Calculated properties

At the DFT (r2SCAN) level, TaTiPd2Si4 (space group Pm) shows a V/N of 15 Å³/atom.
According to DFT-PBE, TiV2NbS8 (space group Cmm2) has a V/N of 19 Å³/atom.
According to DFT-PBEsol, GeMoCSn (space group Pmm2) has a V/N of 19 Å³/atom.
According to DFT (LDA), Zn2SSe (space group P3m1) has a V/N of 20 Å³/atom.
According to DFT-PBE, L12 Pt3Mn (space group Pm-3m) (no spin) has a V/N of 14 Å³/atom. Experiment gives Pt3Mn (Pm-3m) a volume of 14.80 Å³/atom (diffraction).
According to PET-OMat-S (machine-learned potential), ScAlN2 (space group Cm) (+3% uniaxial strain along [001]) has a V/N of 12 Å³/atom.
At the DFT-PBEsol level, PdCd2Al (space group Pm) shows a V/N of 18 Å³/atom.
At the DFT (LDA) level, TlO4Cl (space group F-43m) shows a V/N of 16 Å³/atom. As measured, it has a volume of 18.36 Å³/atom (diffraction).
According to PET-OMAD-S (machine-learned potential), GaInAsSb (space group P3m1) (-0.75% biaxial strain in the (0001) plane) has a V/N of 28 Å³/atom.
At the PET-OMat-S (machine-learned potential) level, MoGe (space group P213) shows a V/N of 16 Å³/atom.
According to DFT-PBE, Cd2SeS (space group Pmn2_1) has a V/N of 28 Å³/atom.
At the SevenNet-l3i5 (machine-learned potential) level, K4CuAgP2 (space group C2/m) (+0.5% biaxial strain in the (100) plane) shows a V/N of 28 Å³/atom.
According to PW91, LiCa2BiO4 (space group P4/mmm) has a V/N of 15 Å³/atom.
At the DFT-PBEsol level, Sn2S3Te (space group C2) (at 1 GPa) shows a V/N of 28 Å³/atom.
At the RPBE level, HfSiO4 (space group I-4m2) (-0.75% biaxial strain in the (001) plane) shows a V/N of 12 Å³/atom. When unstrained HfSiO4 (I41/amd) is measured, the volume is 10.73 Å³/atom (diffraction).
According to r2SCAN+rVV10, wurtzite InSb has a V/N of 35 Å³/atom. As measured, InSb (F-43m) has a volume of 33.85 Å³/atom (diffraction).